First-principles data

Compound	Space group	Case	Functional	Atomic volume [Å³ per atom]	measured
Hg$_3$Se$_4$Zn	I$\bar{4}$2m	-	r2SCAN+rVV10	27	-
AsScTe	Pnma	-	rev-vdW-DF2	22	-
Ca3NiPd	P21/m	-	DFT-r2SCAN	25	-
ZrP$_2$ (zirconium diphosphide)	Pnma	spin polarization neglected	DFT-r2SCAN	17	ZrP2 (Pnma): volume 16.69 Å³/atom (diffraction)
Al$_5$CeNi$_2$	Immm	-	DFT-r2SCAN	17	volume 16.70 Å³/atom (diffraction)
BiCa$_2$	I4/mmm	-	r2SCAN+rVV10	33	volume 30.71 Å³/atom (diffraction)
Al$_3$Ca$_3$N$_5$	P$\bar{1}$	-	DFT-HSE06	13	-
Ag$_4$Se$_5$Sn	I4/m	-	r2SCAN+rVV10	21	-